Al4NP2As [P-4m2] by AM05 -> calculated min. direct gap 0.937 eV
Cs2RbAs [Fm-3m, No. 225] by r²SCAN -> calculated min. direct gap 1.378 eV
TiSi3C4 [P3m1, No. 156], +2.4% uniaxial strain along [1-100], other dimensions held by M08-HX -> calculated min. direct gap 4.437 eV
Au3Cs3P2 [R-3m, No. 166], +2.25% uniaxial strain along [11-20] by r2SCAN+D3(BJ) -> calculated min. direct gap 1.458 eV
ordered ZnGa0.5Al1.5O4 [R-3m, No. 166], +1.2% biaxial strain in the (0001) plane by B3PW91 -> calculated min. direct gap 5.647 eV
NbLaBa2O6 [C2/m, No. 12], -2% uniaxial strain along [100] by HSE -> calculated min. direct gap 4.760 eV, elastic strain energy 3.359 meV atom⁻¹, uniaxial tensile stress (negative in compression) -3.373 GPa
ZnAg2SiSSe3 [Cm, No. 8] by r2SCANh -> calculated min. direct gap 1.679 eV
LuGaO3 [R32], on the lattice of ScGaO3 by LDA -> calculated min. direct gap 3.603 eV
ordered MgSe0.5Te0.5 [R-3m, No. 166] by r2SCAN0 -> calculated min. direct gap 3.165 eV
ordered Si0.5Ge0.25Sn0.25 [Cm, No. 8], -0.5% uniaxial strain along [010] by HSE -> calculated min. direct gap 0.631 eV, elastic strain energy 0.237 meV atom⁻¹, uniaxial tensile stress (negative in compression) -0.616 GPa
chalcopyrite magnesium silicon phosphide [I-42d, No. 122], +2% uniaxial strain along [110] by TASK -> calculated min. direct gap 2.054 eV [experiment: unstrained MgSiP2 (chalcopyrite, I-42d): band gap = 2.34 eV (UV-vis-NIR transmittance)]
orthorhombic lanthanum indate, -2.25% uniaxial strain along [100] by LDA -> calculated min. direct gap 2.799 eV
GeSi2 [I41/amd, No. 141], +2% uniaxial strain along [100] by r²SCAN -> calculated min. direct gap 0.507 eV
RhMgCsCl6 [P312, No. 149] by GW (G0W0@HSE06) -> calculated min. direct gap 5.095 eV
ZnO [I4cm], -3% biaxial strain in the (110) plane by PBEsol+U -> calculated min. direct gap 1.732 eV [experiment: unstrained ZnO (wurtzite, P63mc): band gap = 3.37 eV]
ScYRb2S4 [P-3m1, No. 164], on the lattice of Cs2YScS4 by GW (G0W0@r2SCAN) -> calculated min. direct gap 4.260 eV
CdCN2 (cadmium cyanamide) [R-3m, No. 166], -1.5% uniaxial strain along [11-20] by HISS -> calculated min. direct gap 4.343 eV
BeCs4Sb2 [R-3m, No. 166] by HSE -> calculated min. direct gap 1.784 eV
CsScO2 [P63/mmc], on the lattice of CsLuO2 by HSE -> calculated min. direct gap 4.194 eV
ordered SnS0.125Se0.375Te0.5 [R-3m, No. 166] by GAM -> calculated min. direct gap 0.146 eV
Cd2BeSSe2 [P3m1, No. 156] by HSE -> calculated min. direct gap 1.451 eV
Ca2OTe [P4/nmm, No. 129] by revPBE0 -> calculated min. direct gap 3.535 eV
PbRaSeO6 [P312, No. 149] by LDA -> calculated min. direct gap 1.508 eV
SnHf2SSe5 [P3m1, No. 156] by HSE06+D3(BJ) -> calculated min. direct gap 1.697 eV, hole eff. mass (directional harmonic avg.) 0.290 m0